First-principles data

Lu2Si2O7 (C2/m), -1.5% biaxial strain in the (100) plane; r²SCAN; unit-cell parameter a: 6.823 Å; b: 8.698 Å; unit cell dimension c: 4.656 Å; density: 6.350 g/cm3; mean nearest-neighbour (NN) spacing: 1.725 Å; shortest bond length from Si to its first coordination sphere: 1.616 Å [measured: Lu2Si2O7 (C2/m): a = 6.762, b = 8.835, c = 4.711 Å (293 K, X-ray diffraction, on the paper's own axes); unstrained Lu2Si2O7 (thortveitite type, monoclinic, C2/m): density = 6.23 g/cm³]
K2Na2HgAs2 (R-3m, No. 166); PBEsol+SOC; CBM effective mass: 0.24 m_e
Cu3Si4 (I4/mmm); PBEsol; lowest optical phonon frequency at Γ (imaginary shown as negative): 48.97 cm⁻¹
Ag3NbS2TeSe (Cm, No. 8), under biaxial strain of -1% in the (001) plane; HSE06; calculated band gap: 2.09 eV
B2NP (P-4m2, No. 115), pressurized to 2 GPa; PBEsol (remark: without LO-TO splitting); highest-frequency Γ mode without LO–TO splitting: 918 cm⁻¹
CdSnSb2 (I-42d, No. 122), under biaxial strain of +2.4% in the (100) plane; HSE06; mean atomic volume: 35.6 Å3/atom
LiZn2AlSe4 (I-4, No. 82); PET-MAD-S 1.6 (machine-learned potential); mean atomic volume: 22.7 Å3/atom
TiNb2 (Cmmm, No. 65); LDA (VWN); electronic density of states near the Fermi level (within about 0.2 eV): 1.650 states/eV per atom
ordered Na0.5Li0.5KS (C2, No. 5); PBEsol+D3(BJ); CBM effective mass: 0.31 m_e
Sc6WO12 (R-3, No. 148), under +3.6% shear between [1-100] and [0001]; PBEsol; lowest optical phonon frequency at Γ (imaginary shown as negative): 126.3 cm⁻¹
GaAlB2N4 (R3m), +0.5% biaxial strain in the (0001) plane; PET-OMAD-S (machine-learned potential); mean phonon thermal conductivity κph at a temperature of 300 K: 28.79 W/m-K; lattice thermal conductivity perpendicular to the c axis at 300 K: 34.86 W/m-K; directionally averaged lattice thermal conductivity at 300 K without isotope scattering: 29.75 W/m-K
lead hafnate (R3m, No. 160); r²SCAN (remark: without LO-TO splitting); highest-frequency Γ mode without LO–TO splitting: 572 cm⁻¹